Task: estimate the DFT (r2SCAN) result for Nb2RuPt [P4/mmm].
Answer: lattice constant a 2.881 Å and lattice constant c 7.717 Å

Task: estimate the DFT (PBEsol) result for Pb on the Sc site in Sc$_2$YN$_3$ [No. 139] (substituted fraction x = 1/10).
Answer: lattice constant a 3.297 Å, lattice constant c 13.91 Å, mean dopant–neighbour distance over the 6 closest atoms 2.473 Å and per-atom volume change ΔV/V$_0$ 2.342 %

Task: estimate the DFT (PBEsol) result for full-Heusler Co$_2$MnSb.
Answer: lattice constant a 5.931 Å, density ρ 9.379 g/cm^3, mean NN distance 2.568 Å and minimum atomic pair distance r$_{min}$ 2.568 Å

Q: What does DFT (PBEsol) give for Al$_2$ScYN$_4$ [No. 10]?
A: The lattice constant a is 5.320 Å, the b-axis lattice constant is 3.118 Å and the lattice constant c is 5.400 Å.

Task: estimate the PBE+D3(BJ) result for SnZrS$_3$Te [No. 156].
Answer: lattice constant a 3.719 Å and lattice constant c 24.14 Å

Task: estimate the DFT (LDA) result for Al5BN4P2 [P3m1].
Answer: lattice constant a 3.175 Å and lattice constant c 16.19 Å

Q: What does DFT (PBEsol) give for tetragonal scheelite BiVO4 [I41/a]?
A: The lattice constant a is 5.108 Å, the lattice constant c is 11.57 Å, the density ρ is 7.129 g/cm^3, the mean NN distance is 1.843 Å and the minimum atomic pair distance r$_{min}$ is 1.727 Å.
Experimentally, it has a = 5.147, c = 11.722 Å (tetragonal scheelite type). Experimentally, BiVO4 (pucherite, Pbcn) has a density of 6.57 g/cm³.

Q: What does DFT (PBE) give for N on the O site (next to 1 Hf and 1 Zr) in ordered Hf$_{0.25}$Zr$_{0.75}$O$_2$ [No. 121] (substituted fraction x = 1/16)?
A: The lattice constant a is 5.146 Å, the lattice constant c is 10.46 Å, the mean dopant–neighbour distance over the 2 closest atoms is 2.081 Å and the per-atom volume change ΔV/V$_0$ is 0.625 %.

Task: estimate the DFT (PBE) result for zinc-blende indium phosphide.
Answer: lattice constant a 5.958 Å, density ρ 4.579 g/cm^3, mean NN distance 2.580 Å and average distance between P and its 4 nearest neighbours 2.580 Å
When InP (F-43m) is measured, a = 5.869 Å (cubic) and the density is 4.787 g/cm³ (300 K).

Task: estimate the r²SCAN+D3(BJ) result for Bi$_2$Sb$_2$SeTe$_5$ [No. 1].
Answer: lattice constant a 4.304 Å, b-axis lattice constant 7.459 Å and lattice constant c 10.56 Å

Q: What does DFT (PBEsol) give for a (10-10) surface slab of nickel arsenide (thickness t ≈ 9 Å)?
A: The lattice constant a is 3.601 Å, the b-axis lattice constant is 4.946 Å, the mean NN distance is 2.362 Å and the separation of the outermost nuclei along the surface normal is 8.010 Å.

Q: What does rev-vdW-DF2 give for manganese phosphorus trisulfide [No. 12]?
A: The lattice constant a is 5.994 Å, the b-axis lattice constant is 10.40 Å and the lattice constant c is 6.698 Å.
Measurements on MnPS3 (C2/m) find a = 6.078, b = 10.533, c = 6.789 Å (monoclinic layered, single crystal, single-crystal XRD, on the paper's own axes).